First-principles data

| compound | space group | system | theory | remark | result | measured |
|---|---|---|---|---|---|---|
| Bi<sub>2</sub>S<sub>3</sub> | R-3m | - | MACE-MPA-0+D3(BJ) (machine-learned potential) | - | G<sub>H</sub> 17.34 GPa; Young's modulus (Voigt–Reuss–Hill average) 43.55 GPa; c<sub>11</sub> 77.08 GPa; c<sub>12</sub> 26.63 GPa; c<sub>13</sub> 18.02 GPa; c<sub>33</sub> 27.32 GPa | Bi2S3 (Pnma): Young's modulus 41.5 GPa |
| Cu<sub>2</sub>InScO<sub>4</sub> | P312 | - | MACE-MPA-0+D3(BJ) (machine-learned potential) | - | G<sub>H</sub> 34.12 GPa; Young's modulus (Voigt–Reuss–Hill average) 94.15 GPa; maximum zone-centre vibrational frequency of the computational cell 706.2 cm^-1; total energy with respect to the P-3m1-ordered phase 26.83 meV/atom; Voigt-Reuss-Hill Poisson ratio ν<sub>VRH</sub> 0.380; longitudinal acoustic velocity (polycrystalline average) 5.701 km/s | - |
| CuPt-ordered Ga<sub>2</sub>PAs | - | constrained to the Al<sub>2</sub>PAs lattice | PET-MAD-S 1.6 (machine-learned potential) | - | G<sub>H</sub> 44.19 GPa; Young's modulus (Voigt–Reuss–Hill average) 108.6 GPa; c<sub>11</sub> 133.5 GPa; c<sub>12</sub> 37.28 GPa; c<sub>13</sub> 29.13 GPa; c<sub>33</sub> 143.3 GPa | - |
| Na<sub>2</sub>HOI | Pnma | - | SevenNet-l3i5 (machine-learned potential) | - | G<sub>H</sub> 4.63 GPa; Young's modulus (Voigt–Reuss–Hill average) 12.21 GPa; Voigt-Reuss-Hill Poisson ratio ν<sub>VRH</sub> 0.318; longitudinal acoustic velocity (polycrystalline average) 2.634 km/s; transverse elastic wave velocity in the polycrystal 1.361 km/s; Debye temperature from elastic constants 154.7 K | - |
| WMo<sub>2</sub>CrN<sub>4</sub> | P-3m1 | - | SevenNet-0 (machine-learned potential) | - | G<sub>H</sub> 84.04 GPa; Young's modulus (Voigt–Reuss–Hill average) 231.4 GPa; c<sub>11</sub> 443.2 GPa; c<sub>12</sub> 292.7 GPa; c<sub>13</sub> 185.2 GPa; c<sub>33</sub> 607.4 GPa | - |
| Lu<sub>2</sub>TaNbO<sub>8</sub> | C2 | - | SevenNet-l3i5 (machine-learned potential) | - | G<sub>H</sub> 64.93 GPa; Young's modulus (Voigt–Reuss–Hill average) 170.7 GPa; Voigt-Reuss-Hill Poisson ratio ν<sub>VRH</sub> 0.314; longitudinal acoustic velocity (polycrystalline average) 5.273 km/s; transverse elastic wave velocity in the polycrystal 2.744 km/s; Debye temperature from elastic constants 398.6 K | - |
| Zr3Mn3Bi2 | R32 | - | SevenNet-0 (machine-learned potential) | - | G<sub>H</sub> 33.33 GPa; Young's modulus (Voigt–Reuss–Hill average) 88.51 GPa; c<sub>11</sub> 133.3 GPa; c<sub>12</sub> 75.99 GPa; c<sub>13</sub> 49.41 GPa; c<sub>33</sub> 153.7 GPa | - |
| BiAsN2F2 | C2/c | - | PET-MAD-S 1.6+D3(BJ) (machine-learned potential) | - | G<sub>H</sub> 27.08 GPa; Young's modulus (Voigt–Reuss–Hill average) 67.27 GPa; Voigt-Reuss-Hill Poisson ratio ν<sub>VRH</sub> 0.242 | - |
| AsI<sub>3</sub> | P-31m | - | PET-OMAD-S+D3(BJ) (machine-learned potential) | - | G<sub>H</sub> 10.10 GPa; Young's modulus (Voigt–Reuss–Hill average) 25.42 GPa; c<sub>11</sub> 41.90 GPa; c<sub>12</sub> 10.05 GPa; c<sub>13</sub> 6.92 GPa; c<sub>33</sub> 29.39 GPa | - |
| zinc-blende HfC | - | - | GGA-PBE | - | G<sub>H</sub> 28.16 GPa; Young's modulus (Voigt–Reuss–Hill average) 79.99 GPa; c<sub>11</sub> 179.6 GPa; c<sub>12</sub> 161.1 GPa; c<sub>44</sub> 56.72 GPa | HfC (Fm-3m): shear modulus 179 GPa (ceramic, 298 K, self-bonded sintered compact), Young's modulus 480 GPa (ceramic) |
| L12 Pt<sub>3</sub>Fe | - | - | SevenNet-0 (machine-learned potential) | not the ground state | G<sub>H</sub> 56.22 GPa; Young's modulus (Voigt–Reuss–Hill average) 157.4 GPa; c<sub>11</sub> 307.3 GPa; c<sub>12</sub> 239.9 GPa; c<sub>44</sub> 79.20 GPa; Voigt-Reuss-Hill Poisson ratio ν<sub>VRH</sub> 0.400 | - |
| CsH<sub>2</sub>AsO<sub>4</sub> | P2<sub>1</sub> | - | GGA-PBE | - | G<sub>H</sub> 7.24 GPa; Young's modulus (Voigt–Reuss–Hill average) 19.05 GPa; Voigt-Reuss-Hill Poisson ratio ν<sub>VRH</sub> 0.315; longitudinal acoustic velocity (polycrystalline average) 2.838 km/s; transverse elastic wave velocity in the polycrystal 1.474 km/s | - |
| rock-salt NiO | - | - | PET-OMat-S (machine-learned potential) | not the ground state | G<sub>H</sub> 91.71 GPa; Young's modulus (Voigt–Reuss–Hill average) 234.9 GPa; c<sub>11</sub> 329.3 GPa; c<sub>12</sub> 103.1 GPa; c<sub>44</sub> 79.67 GPa; Voigt-Reuss-Hill Poisson ratio ν<sub>VRH</sub> 0.281 | shear modulus 84 GPa (298 K, fully dense), Young's modulus 231.9 GPa (single crystal, 298 K), C11 271 GPa (298 K, ultrasonic), C12 125 GPa, C44 105 GPa (NaCl-type, 296 K), Poisson's ratio 0.28 (single crystal, 298 K) |
| Cd<sub>2</sub>Mg<sub>2</sub>S<sub>3</sub>Te | P3m1 | - | PET-OMat-S (machine-learned potential) | - | G<sub>H</sub> 15.43 GPa; Young's modulus (Voigt–Reuss–Hill average) 41.67 GPa; c<sub>11</sub> 67.18 GPa; c<sub>12</sub> 36.51 GPa; c<sub>13</sub> 35.14 GPa; c<sub>33</sub> 68.90 GPa | - |
| NaBiSn<sub>2</sub>O<sub>6</sub> | P4/mmm | - | SevenNet-0+D3(BJ) (machine-learned potential) | - | G<sub>H</sub> 76.51 GPa; Young's modulus (Voigt–Reuss–Hill average) 197.3 GPa; c<sub>11</sub> 282.1 GPa; c<sub>12</sub> 73.77 GPa; c<sub>13</sub> 96.70 GPa; c<sub>33</sub> 311.4 GPa | - |
| MnCo<sub>2</sub>Pd<sub>5</sub> | Pm | - | MACE-MPA-0 (machine-learned potential) | - | G<sub>H</sub> 57.57 GPa; Young's modulus (Voigt–Reuss–Hill average) 153.5 GPa | - |